{"formula": "rutile titanium dioxide", "xc": "r2SCAN meta-GGA", "calculated direct band gap [eV]": 2.198, "experimental value": "smallest direct gap 3.2 eV (rutile)"}
{"formula": "1T-SnSSe", "xc": "r2SCAN+rVV10", "calculated direct band gap [eV]": 1.626}
{"formula": "Cs2PbSe3", "sg": "C2/m, no. 12", "case": "at p = 6 GPa", "xc": "WC", "remark": "doubtful: the gap is so narrow that the bands may be crossed or inverted", "calculated direct band gap [eV]": 0.209}
{"formula": "MgCdZnO3", "sg": "P3m1", "case": "+1.5% uniaxial strain along [0001]", "xc": "r2SCAN meta-GGA", "calculated direct band gap [eV]": 0.854}
{"formula": "SbBN2", "sg": "Amm2, no. 38", "xc": "HSE06@PBE", "calculated direct band gap [eV]": 2.560}
{"formula": "HgMg3S3Se", "sg": "P3m1, no. 156", "xc": "PBE0@PBE", "calculated direct band gap [eV]": 2.334}
{"formula": "Sr2OCl2", "sg": "Cmmm, no. 65", "case": "at p = 1.5 GPa", "xc": "HSE06@PBE", "calculated direct band gap [eV]": 5.454}
{"formula": "Al4TeSe2S", "sg": "P3m1, no. 156", "case": "-0.8% axial strain in the [1-100] direction", "xc": "HSE06@PBE", "calculated direct band gap [eV]": 1.905}
{"formula": "In3Ga2P3As2", "sg": "R3m, no. 160", "case": "at p = 3 GPa", "xc": "DFT (PBEsol)", "calculated direct band gap [eV]": 0.235}
{"formula": "MgBiVO5", "sg": "P2_1/c, no. 14", "case": "+2.4% (001) biaxial strain", "xc": "DFT (PBEsol)", "calculated direct band gap [eV]": 3.096}
{"formula": "GaAlN2", "sg": "R-3m, no. 166", "case": "at p = 12 GPa", "xc": "GW (G0W0 from PBE)", "calculated direct band gap [eV]": 4.665}
{"formula": "wurtzite GaP", "sg": "P63mc", "case": "+1.6% uniaxial strain along [11-20]", "xc": "DFT (PBE)", "calculated direct band gap [eV]": 1.111, "experimental value": "GaP (P63mc): band gap 2.19 eV (nanostructure, film, 10 K, photoluminescence excitation)"}
{"formula": "NaCl-type rubidium iodide", "xc": "GW (G0W0 from PBE)", "calculated direct band gap [eV]": 6.086, "experimental value": "band gap 6.1 eV (rocksalt)"}
{"formula": "PbTi2SnO6", "sg": "P4/mmm, no. 123", "case": "at p = 1.5 GPa", "xc": "PBE+U", "calculated direct band gap [eV]": 1.583}
{"formula": "Cs2ClBr", "sg": "P4/mmm, no. 123", "xc": "HSE06 hybrid DFT", "calculated direct band gap [eV]": 5.904}
{"formula": "Cu2MgHfO4", "sg": "P-3m1, no. 164", "case": "lattice parameters set to Cu2CdHfO4 values", "xc": "DFT (PBE)", "remark": "doubtful: the gap is so narrow that the bands may be crossed or inverted", "calculated direct band gap [eV]": 0.387}